When Al5C3N (P63mc) (+2% biaxial strain in the (0001) plane, other dimensions held) is calculated with PBEsol, the static permittivity is 17. When tetragonal HfCdZn (P4/nmm) (at the lattice parameters of HfAgZn) is calculated with r2SCAN, the resistivity at 300 K is 49 μΩ cm. When hexagonal Zr6GaGe (P-6m2) is calculated with PET-OMat-S (machine-learned potential) (remark: doubtful: the cell is unstable against strain in DFT), the elastic constant C44 is 53.27 GPa and the Poisson's ratio (Hill average) is 0.394. We ran DSH on tetragonal BaMgZrSe4 (P4/nbm) (ε_biax = +0.8% in the (001) plane) and found that its calculated band gap is 4.1 eV. We ran PET-OMAD-S+D3(BJ) (machine-learned potential) on rhombohedral Au3VSSe3 (R3m) and found that its volume is 24 Å³ per atom. When Sc3Co6ZnIn2 (C2/m) is calculated with HISS+SOC, the calculated band gap is 0.0 eV. When trigonal selenium (P3_121) is calculated with QSGW, the calculated smallest direct gap is 2.113 eV. As measured, it has a smallest direct gap of 1.95 eV (at an unstated temperature). When anatase titanium dioxide (I4_1/amd) (strained +4.5% in shear between [001] and [100]) is calculated with HSE06+BSE, the binding energy of the lowest direct exciton is 0.359 eV, the energy of the lowest bright exciton is 3.599 eV and the refractive index at 589 nm with excitons is 2.587. In the lab, TiO2 (I41/amd) shows an exciton binding of 0.18 eV (for the direct exciton, relative to the direct gap, at 20 K, by photoemission and ellipsometry, on an n-doped single crystal). In the lab, unstrained TiO2 (anatase, I41/amd) shows a refractive index of 2.554 (at 589 nm). We ran PBEsol on orthorhombic BaAgInSn2 (Imm2) (remark: without LO-TO splitting) and found that its top optical phonon is 163 cm⁻¹. We ran HSE06 on monoclinic Lu2InSn3O6 (C2/m) (ε_biax = -3% in the (010) plane) and found that its calculated band gap is 0.0 eV. We ran Stillinger-Weber (force field) on rhombohedral ordered HgSe0.4Te0.6 (R3m) and found that its shear modulus (Hill average) is 15.73 GPa, its Young's modulus (Hill average) is 42.32 GPa, its elastic constant C11 is 68.71 GPa, its elastic constant C12 is 35.48 GPa, its elastic constant C13 is 32.76 GPa and its elastic constant C33 is 71.11 GPa. We ran HSE06 on trigonal InGa2Al3Sb6 (P3m1) (external pressure of 1 GPa) and found that its volume is 30 Å³ per atom. When AlBAsSb (R3m) is calculated with SevenNet-0 (machine-learned potential) (remark: doubtful: it relaxed to a cell whose proportions differ from the given one's by over 8%), the lowest optical phonon at the zone centre (negative if imaginary) is 70.59 cm⁻¹. When trigonal CaCd2Sb2 (P-3m1) is calculated with PBEsol, the density is 6.047 g/cm³, the mean distance to the nearest neighbour is 2.931 Å, the lattice constant a is 4.638 Å, the lattice constant c is 7.495 Å and the mean distance from the Cd site to its 4 nearest neighbours is 2.887 Å. In the lab, CaCd2Sb2 (P-3m1) shows a = 4.649, c = 7.597 Å (diffraction). When tetragonal SrZn2Al2 (P4/mmm) is calculated with optPBE-vdW (remark: without LO-TO splitting), the top optical phonon is 259 cm⁻¹. We ran r2SCAN+SOC on tetragonal Ti2Ru3AgAl2 (I-4m2) and found that its energy of formation is -0.6 eV per atom. When monoclinic RuPSe (P2_1/c) ((001) biaxial strain, ε∥ = +2.25%, ε⊥ = 0) is calculated with PBEsol, the calculated band gap is 0.4 eV. When Ge3TaC (Pm-3m) is calculated with r2SCAN+SOC, the density of states within about 0.4 eV of the Fermi level is 0.693 states/eV per atom. We ran DD-RSH-CAM on Au2Al2Se3S (Pm) and found that its calculated band gap is 3.1 eV. When rhombohedral VGaF6 (R-3) (at the lattice parameters of NiGaF6) is calculated with CHGNet 0.3.0 (machine-learned potential) (remark: without LO-TO splitting), the top optical phonon is 547 cm⁻¹. When rhombohedral Sr3Ca3GeS8 (R-3m) is calculated with r2SCAN (remark: doubtful), the static permittivity is 12. We ran MACE-MPA-0 (machine-learned potential) on Ga3Al2P4N (R3m) (remark: without LO-TO splitting) and found that its top optical phonon is 546 cm⁻¹. We ran SevenNet-l3i5+D3(BJ) (machine-learned potential) on monoclinic aluminum niobate (P2/c) and found that its elastic Debye temperature is 599.8 K. When tetragonal Rb2GaH5 (I4mm) is calculated with r2SCAN, the hole mass (harmonic mean over directions) is 1.057 m_e. When Sc3CoNiPt (I4/mmm) is calculated with rev-vdW-DF2, the density of states within about 0.4 eV of the Fermi level is 0.640 states/eV per atom, the spin polarisation near the Fermi level is 1.02 % and the largest spin moment on one atom is 0.552 μB. We ran PBEsol on Zn3RhGa2 (Immm) and found that its elastic Debye temperature is 305.9 K. We ran r2SCAN on rhombohedral ordered In0.8Ga0.2P0.4Sb0.6 (R3m) (ε_biax = -2% in the (0001) plane) and found that its calculated band gap is 0.0 eV. When cubic Ta3Mo5 (Im-3m) (at the lattice parameters of V3Mo5) is calculated with PBEsol, the resistivity at 300 K is 3 μΩ cm. When SnBi2S2Te2 (R3m) is calculated with HSE06, the calculated band gap is 0.2 eV. We ran TM on tetragonal ordered Ga0.2Al0.8P (I-4) and found that its energy of formation is -0.5 eV per atom. When LuGdO4 (Cm) is calculated with r2SCAN, the hole mass (harmonic mean over directions) is 2.208 m_e and the largest spin moment on one atom is 6.750 μB. We ran LDA on V2C (R-3m) and found that its energy of formation is -0.4 eV per atom. In experiments on V2C (phase not stated), the formation enthalpy is -147.4 kJ/mol, or -0.5092 eV/atom.